DFT results

[r2SCAN+rVV10] LaGaSe2 (No. 6): net moment = 0.00 μB/atom
[r2SCAN] Sr2La2MgZr3O12 (P1), (11-2) surface: surface energy = 1.30 J/m2
[r2SCAN+rVV10] ZrNi2Be3 (P6/mmm) (remark: the magnetic order is undecided): largest atomic moment = 0.08 μB, magnetisation = 0.06 T, size of the spin polarisation at Fermi level = 17 %, lead of parallel spins over the best other order = 2 meV per magnetic atom
[r2SCANh] Ca3In2O6 (No. 26) (remark: without LO-TO splitting): top optical phonon = 631 cm-1
[derived from displacements and Berry phases for the dielectric response (r2SCAN+U)] Bi2FeGaO6 (No. 1): mean frequency of the polar vibrations = 84 cm⁻¹
[r2SCAN+rVV10] TaNb2B6 (P6/mmm): spin polarisation of the current, negative for the minority spin = 0.00 %, root-mean-square Fermi velocity = 8.56 10⁵ m/s, lowest plasma frequency of any direction = 7.72 eV, resistivity times mean free path = 6.6 10⁻¹⁶ Ω m², resistivity times mean free path, along the best axis = 6.1 10⁻¹⁶ Ω m², resistivity times mean free path, along the worst axis = 7.8 10⁻¹⁶ Ω m²
[r2SCAN+rVV10] LiCd2InTe4 (No. 121), (0 0 1) slab: surface energy = 0.46 J/m2
[r2SCAN] Ca3LaNi2 (No. 12): volume = 29.1 Å³/atom
[r2SCAN] MnPdGe (P-62m): largest atomic moment = 3.90 μB, magnetisation = 0.92 T, size of the spin polarisation at Fermi level = 1 %, lead of parallel spins over the best other order = 9 meV per magnetic atom; vs measured: net moment 1.17 μB/atom (at 6 K)
[r2SCAN] TiO (No. 189): volume = 10.3 Å³/atom; vs measured: TiO (Fm-3m): volume 9.89 Å³/atom (diffraction)
[r2SCAN] scheelite-type DyNbO4, (1 1 2) slab: surface energy = 1.21 J/m2
[r2SCAN+rVV10] GaP: density = 4.16 g/cm³, energy above competing phases = -438 meV/atom, cohesive energy = 3.80 eV/atom; vs measured: density 4.1 g/cm³, cohesive energy 711 kJ/mol